Computed values

formula  space group  case  functional  remark  result  expt.
CsCl-type TiRe  -  -  r²SCAN+SOC  -  average DOS within approximately ±0.2 eV of the Fermi level 0.760 states/eV per atom; mean Fermi velocity ⟨v$_F$⟩ 5.862 10⁵ m/s; isotropically averaged Drude plasma energy 7.378 eV; product of resistivity and electron mean free path, averaged over directions 6.709 10⁻¹⁶ Ω m²  -
TiZrB$_2$  Amm2  -  rev-vdW-DF2  -  mean atomic volume 12 Å³/atom  -
Ba$_2$TaO$_4$  I4/mmm  at 2 GPa  r²SCAN+rVV10  -  average DOS within approximately ±0.2 eV of the Fermi level 0.286 states/eV per atom  -
TiNbMoP$_3$  R3  -  DFT-PBEsol  -  E$_{form}$ -1.0 eV/atom  -
CuBS2  I-42d  -  GW (G0W0@r²SCAN)  -  calculated bandgap 2.4 eV  optical gap = 3.61 eV (at an unstated temperature, by diffuse reflectance, on a powder)
Cd$_5$S$_3$SeTe  Imm2  -  PET-OMAD-S (machine-learned potential)  -  E$_{form}$ -0.5 eV/atom  -
C15 NbCr$_2$  -  +1.6% uniaxial strain along [001], other dimensions held  DFT-HSE06  without LO-TO splitting  highest-frequency Γ mode without LO–TO splitting 404 cm⁻¹  -
AlO  Imm2  on the lattice of GaO  SG4  without LO-TO splitting  highest-frequency Γ mode without LO–TO splitting 625 cm⁻¹  -
spinel ZnGa$_2$O$_4$  Fd$\bar{3}$m  -  MACE-MPA-0 (machine-learned potential)  -  E$_{form}$ -1.9 eV/atom  -
InAl$_4$P$_3$As$_2$  I$\bar{4}$m2  -  PET-OMAD-S (machine-learned potential)  -  lowest zone-center optical phonon frequency (negative if imaginary) 51.87 cm⁻¹  -
Mn$_2$Co$_3$Al  Cmmm  -  BEEF-vdW  -  magnetization M 1.3 μB/atom  -
TaWCo6  P4/mmm  -  DFT-PBEsol  -  lowest zone-center optical phonon frequency (negative if imaginary) 129.8 cm⁻¹; phonon contribution to the basal-plane electrical resistivity at 300 K 13.08 μΩ cm; c-axis resistivity due to electron-phonon scattering at 300 K 14.22 μΩ cm; dimensionless electron–phonon coupling λ$_{el}$-ph 0.185; electron MFP at 300 K 9.139 nm  -
HgBr2  P3m1  -  PET-OMat-S (machine-learned potential)  doubtful: it includes the strain energy of another functional's geometry  E$_{form}$ -0.5 eV/atom  HgBr2 (Cmc21): formation enthalpy = -40.7 kcal/mol (298 K)
B2 CaPd  -  -  DFT-PBEsol  -  mean atomic volume 21 Å³/atom  -
Zn$_2$SnGeP$_4$  I$\bar{4}$  +2.4% shear strain between [100] and [001]  PET-OMat-S+D3(BJ) (machine-learned potential)  -  energy difference ΔE with respect to the unstrained lattice 2.337 meV per atom; shear component of the stress tensor 1.461 GPa  -
Cu2GeS2Te  Imm2  -  PBEsol+D3(BJ)  -  Hill-averaged shear modulus G$_H$ 28.48 GPa; VRH Young's modulus 76.09 GPa; Poisson's ratio (Voigt–Reuss–Hill average) 0.336; polycrystalline longitudinal sound velocity 4.631 km s⁻¹; isotropic aggregate V$_S$ 2.302 km s⁻¹  -
BeZn$_3$Se$_4$  Pm  -  DFT-HSE06  -  calculated smallest direct gap 2.930 eV  -
Ga$_3$SbNAs$_3$  Pmm2  -  DFT-HSE06  -  average DOS within approximately ±0.2 eV of the Fermi level 0.263 states/eV per atom  -
In2Al2P3As  P-4m2  +1.5% uniaxial strain along [110]  DFT-HSE06  -  a-axis length 4.073 Å; c-axis lattice parameter 11.42 Å; calculated density 3.959 g/cm3; average nearest-neighbor distance ⟨d$_{NN}$⟩ 2.464 Å; smallest first-neighbour distance of aluminum 2.403 Å; first-shell Al bond distance (max.) 2.413 Å  -
MnRuNiAl  F$\bar{4}$3m  +0.75% uniaxial strain along [001]  DFT-PBEsol  -  mean atomic volume 12 Å³/atom  -
Mn$_3$AgAs  P$\bar{4}$m2  -  MS1  -  E$_{form}$ 0.2 eV/atom  -
TaTiVN$_3$  P$\bar{6}$  -  DFT-PBEsol  -  mean atomic volume 10 Å³/atom  -
Zr$_4$S$_7$Te  R3m  -  DFT-HSE06  -  m$_e$* 0.30 m_0  -
MgSb2  Immm  -  MVS  -  calculated bandgap 0.0 eV  -